* Ru2Ni (I4/mmm): HSE06 volume 12.4 Å³ per atom
* PbAl2ZrO6 (P-3m1): r2SCAN volume 12.2 Å³ per atom
* Mg2Cd2HgTe5 (Imm2): MACE-MPA-0 (machine-learned potential) volume 36.0 Å³ per atom
* HfTiIr2 (Imma): PBEsol volume 15.8 Å³ per atom
* PtIr2Si4 (R-3m), at a pressure of 3 GPa: r2SCAN+rVV10+SOC volume 15.1 Å³ per atom
* eta-AuSn4 (Ccce), +1.6% strain applied along the [001] axis: HSE06 volume 25.5 Å³ per atom [measured: unstrained AuSn4 (Aea2): volume = 24.84 Å³/atom (diffraction)]
* CuZn2Ge (P63/mmc): r2SCAN volume 15.1 Å³ per atom
* Sc2RuIr (P4/mmm): OFR2 volume 16.2 Å³ per atom
* AuAsS (Cm): r2SCAN+D3(BJ) volume 20.4 Å³ per atom
* 6H-zinc monosulfide: Stillinger-Weber (force field) volume 19.7 Å³ per atom [measured: ZnS (4-layer polytype, P63mc): volume = 19.81 Å³/atom (diffraction)]
* AgCuAl4 (P4/mmm): PBEsol volume 17.0 Å³ per atom
* Cu4AgIn (Cmmm): r2SCAN volume 14.0 Å³ per atom
* thortveitite-type cadmium pyrovanadate: r2SCAN volume 14.2 Å³ per atom [measured: Cd2V2O7 (P-1): volume = 12.79 Å³/atom (296 K, diffraction)]
* Mo3SnS7Se (P3m1): vdW-DF-cx volume 19.1 Å³ per atom
* marcasite-type ruthenium dinitride, at a pressure of 3 GPa: PBEsol volume 8.7 Å³ per atom
* MgGeF4 (Amm2): r2SCAN volume 11.9 Å³ per atom
* In2Al2N3As (Cm): PBEsol volume 15.5 Å³ per atom
* MnGe4S2Se3 (R3m): PET-OMat-S (machine-learned potential) (remark: not the ground state) volume 22.0 Å³ per atom
* Zn3WN4 (I-42m): PBEsol volume 12.0 Å³ per atom
* Sc6As2PSe3 (C2/m), +2.4% strain applied along the [100] axis: PBEsol volume 19.6 Å³ per atom
* half-Heusler MnCoTe: HSE06 volume 17.1 Å³ per atom
* V2B3 (Cmcm), +3% uniaxial strain along [100]: SOGGA volume 8.3 Å³ per atom [measured: unstrained V2B3 (Cmcm): volume = 8.41 Å³/atom (diffraction)]
* In2C3N6 (C2/m), +1.5% uniaxial strain along [100]: r2SCAN volume 11.6 Å³ per atom
* Cd2Sn3O8 (C2/m): MACE-MPA-0 (machine-learned potential) volume 14.2 Å³ per atom
* V3Pd6ZnCd2 (Cmmm): PBEsol volume 14.6 Å³ per atom
* NiCu2In4 (R-3m): r2SCAN volume 19.2 Å³ per atom
* ordered Zr2Ge0.5Si0.5 (I422): PET-MAD-S 1.6 (machine-learned potential) volume 19.9 Å³ per atom
* SrCa2P2 (P-3m1): PET-OMat-S+D3(BJ) (machine-learned potential) volume 27.6 Å³ per atom
* Ba4CuAg7 (Fmm2): SevenNet-0 (machine-learned potential) volume 30.5 Å³ per atom
* TiVN (P3m1): WC volume 11.1 Å³ per atom
* Cu2HgSnSTe3 (Cm), at a pressure of 3 GPa: PBEsol volume 25.8 Å³ per atom
* Pt2InF8 (C2/m): r2SCAN+rVV10 (remark: doubtful: two programs disagree under rVV10) volume 13.9 Å³ per atom